Simulation summary

Crystal	Space group	System	Functional	Remark	Calculated band gap [eV]	lab value
Ga$_5$PAsSb$_3$	R3m	lattice fixed to that of In$_5$PAsSb$_3$	DFT-HSE06	-	0.00	-
AlIn4P4Sb	P1	-	evGW0@r²SCAN	-	1.57	-
In$_2$AlGaN$_3$Sb	Cm	-	DFT (LDA)	-	0.00	-
SrCoSi$_6$	P4/mmm	lattice fixed to that of SrCoAl$_6$	r²SCAN+rVV10	-	0.00	-
LaAl	Pm-3m	-	rSCAN	-	0.00	LaAl (Cmcm): band gap = 0 eV (a metal, no gap)
ScAlB$_2$N$_4$	Pm	-	M05	-	4.65	-
InAlPAs	Pmm2	(010) in-plane biaxial strain of -3.6%	r²SCANh	-	1.65	-
V2Zn2C	R-3m	-	rMS-RPBEl	-	0.00	-
Fr2KInH2F4	I4/mmm	-	DFT-r2SCAN	-	5.44	-
ScRhAu$_2$	I4/mmm	-	DFT-HSE06	-	0.00	-
Mg2CrSO8	Amm2	-	DFT-HSE06	-	3.86	-
MgZn3Ge4As8	P1	-	DFT-HSE06	-	1.05	-
Sn$_2$OFBr	Cmme	-	DFT (LDA)	-	1.33	-
In$_2$BP$_2$Sb	P3m1	-	vdW-DF-cx	-	0.00	-
Al3N2P	P31m	-	LAK	-	2.26	-
Mg$_3$Cd$_2$HgS$_6$	P3m1	-	B3PW91	-	2.41	-
AgAlSiO$_4$	I-4	-	DSH	-	6.06	-
TaNbCo$_2$Si$_2$	P-4m2	(001) in-plane biaxial strain of +1.5%	DD-r²SCANH+SOC	doubtful: the step to a band edge, which was taken from another method's bands, may not hold here	1.27	-
Sn$_3$TeSe$_5$	R3	(0001) in-plane biaxial strain of -1.5%	LDA (VWN)	-	0.16	-
LiAlSn2O6	R3	-	HSE12+SOC	-	4.76	-
Mg$_2$Sn$_3$S$_3$Se$_2$	R-3m	lattice fixed to that of Mg$_2$Pb$_3$S$_3$Se$_2$	M08-HX	-	2.28	-
GaNbF$_6$	Fm-3m	-	GW (G0W0@HSE06)	-	8.02	-
Sc$_2$Co$_3$Ga	R-3m	P = 2.5 GPa	optPBE-vdW	-	0.00	-
In4PAs2Sb	Pmm2	-	r²SCAN+rVV10	-	0.00	-